tetragonal Ti<sub>4</sub>CrS<sub>4</sub> [I4/m, no. 87] by MACE-MPA-0 (machine-learned potential) => shear modulus (Hill average) 47.88 GPa, Young's modulus (Hill average) 125.2 GPa, elastic constant C11 154.1 GPa, elastic constant C12 89.12 GPa, elastic constant C13 79.02 GPa, elastic constant C33 176.0 GPa
orthorhombic MgCdHg<sub>2</sub>S<sub>4</sub> [Pmm2, no. 25] by GGA-PBEsol (remark: doubtful) => mean electronic relative permittivity 8.039, long-wavelength refractive index (mean over directions) 2.835
Y3RhAgPdGa3 [P-6], +0.75% uniaxial strain along [11-20] by r²SCAN => density of states within about 0.2 eV of the Fermi level 0.755 states/eV per atom, energy relative to the unstrained cell 0.262 meV/atom, uniaxial stress, positive in tension 0.473 GPa
PbCdSe2 [P3m1] by r²SCAN => formation energy -0.60 eV per atom
orthorhombic Ba<sub>2</sub>GeO<sub>4</sub> [Ama2, no. 40] by MACE-MPA-0 (machine-learned potential) => shear modulus (Hill average) 26.82 GPa, Young's modulus (Hill average) 70.21 GPa, Poisson's ratio (Hill average) 0.309, longitudinal speed of sound in a polycrystal 4.316 km/s, transverse speed of sound in a polycrystal 2.270 km/s, elastic Debye temperature 284.5 K
cubic TaNiGa [F-43m, no. 216] by rSCAN => hole mass (harmonic mean over directions) 0.214 m_e
MgHg3S4 [R3m] by HSE06 => density 6.214 g/cm³, mean distance to the nearest neighbour 2.523 Å, lattice constant a 4.153 Å, lattice constant c 40.49 Å, mean distance from the Mg site to its first shell of neighbours 2.451 Å
Cd5MgSe4Te2 [P3m1], -0.8% uniaxial strain along [11-20] by HSE06 => lattice constant a 4.430 Å, lattice constant c 21.66 Å, density 5.250 g/cm³, mean distance to the nearest neighbour 2.679 Å, shortest distance from Se to its first shell of neighbours 2.577 Å, longest distance from Se to its first shell of neighbours 2.688 Å
monoclinic Ag<sub>2</sub>NiAu<sub>9</sub> [C2/m, no. 12] by MACE-MPA-0 (machine-learned potential) (remark: without LO-TO splitting) => highest zone-center phonon frequency 145 cm⁻¹
TaW3Se8 [Pmm2], -0.8% biaxial strain in the (010) plane by rev-vdW-DF2 => volume 20.6 Å³ per atom
monoclinic W<sub>2</sub>S<sub>3</sub> [P2<sub>1</sub>/m, no. 11], +1% isotropic strain within the (001) plane by WC => density of states within about 0.2 eV of the Fermi level 0.347 states/eV per atom
monoclinic Rb<sub>4</sub>CdZnSn<sub>2</sub> [C2/m, no. 12] by r²SCAN => transverse speed of sound in a polycrystal 1.318 km/s, elastic Debye temperature 127.5 K
orthorhombic Ca<sub>2</sub>Co<sub>2</sub>CuO<sub>5</sub> [Amm2, no. 38] by GGA-PBEsol => density of states within about 0.2 eV of the Fermi level 0.710 states/eV per atom, spin polarisation near the Fermi level -57.61 %, largest spin moment on one atom 1.460 μB
tetragonal TaMo<sub>8</sub> [I4/mmm, no. 139] by optPBE-vdW => formation energy -0.06 eV per atom
Co3Ni [I4/mmm], +2% uniaxial strain along [110], other dimensions held by r²SCAN => mean distance to the nearest neighbour 2.476 Å, shortest distance from Ni to its first shell of neighbours 2.474 Å, longest distance from Ni to its first shell of neighbours 2.529 Å
rhombohedral MnZrF<sub>6</sub> [R-3, no. 148] by GGA-PBEsol => volume 17.3 Å³ per atom
Sc4AlN5 [I4/m] by r²SCAN => lattice constant a 6.988 Å, lattice constant c 4.461 Å, density 4.220 g/cm³, mean distance to the nearest neighbour 2.162 Å
orthorhombic Sr<sub>4</sub>Ni<sub>3</sub>P [Pmm2, no. 25], constrained to the Sr<sub>4</sub>Pt<sub>3</sub>P lattice by GGA-PBEsol => elastic Debye temperature 225.8 K
monoclinic Fe<sub>2</sub>Pt<sub>3</sub>Ni<sub>7</sub> [C2/m, no. 12] by optB86b-vdW => calculated band gap 0.00 eV
TlVF8 [Amm2], -1% uniaxial strain along [001] by WC => mean electron effective mass 0.48 electron masses
tetragonal TmMn<sub>2</sub>Ge<sub>2</sub> [I4/mmm, no. 139] by GGA-PBEsol => volume 16.1 Å³ per atom
trigonal BaSn<sub>2</sub>Te<sub>3</sub> [P-3m1, no. 164] by r²SCAN => mean electron effective mass 0.28 electron masses
Mn2FeCoC4 [I-4] by PBEsol+DMFT => largest lasting moment of a d shell in the paramagnet 0.704 μB, largest instantaneous moment of a d shell 1.988 μB, mass enhancement of the quasiparticles 1.915
cubic RhMgIn<sub>3</sub> [Pm-3m, no. 221] by GGA-PBEsol => density of states within about 0.2 eV of the Fermi level 0.475 states/eV per atom, shear modulus (Hill average) 15.48 GPa, Young's modulus (Hill average) 42.69 GPa, elastic constant C11 151.2 GPa, elastic constant C12 12.71 GPa, elastic constant C44 1.45 GPa
orthorhombic Sn<sub>2</sub>HgSeTe<sub>2</sub> [Imm2, no. 44] by HSE06 => calculated band gap 0.00 eV
trigonal Rh<sub>3</sub>Zn<sub>2</sub>Sb [P-3m1, no. 164], -2.4% uniaxial deformation along [11-20] by r²SCAN => density of states within about 0.2 eV of the Fermi level 0.355 states/eV per atom
orthorhombic Ge<sub>6</sub>S<sub>2</sub>SeTe<sub>3</sub> [Pmmm, no. 47] by PET-OMAD-S (machine-learned potential) (remark: without LO-TO splitting) => highest zone-center phonon frequency 197 cm⁻¹
rhombohedral Mo<sub>2</sub>Se<sub>3</sub>Te [R3m, no. 160] by HISS => calculated band gap 0.94 eV [experiment: Mo2Se3Te (alloy, P63/mmc): optical gap = 1.42 eV (1 layer, photoluminescence peak)]
orthorhombic Hf<sub>4</sub>N [Cmce, no. 64], under 2.5 GPa pressure by MACE-MPA-0 (machine-learned potential) => volume 18.2 Å³ per atom
cubic Fe<sub>3</sub>Ge [Fm-3m, no. 225] by LDA => calculated band gap 0.00 eV
tetragonal CrN [I4/mmm, no. 139], +2% isotropic strain within the (110) plane by r²SCAN => calculated band gap 0.00 eV
ScAgCu2F8 [I-4], +1.2% biaxial strain in the (001) plane by PBE0 => calculated band gap 3.81 eV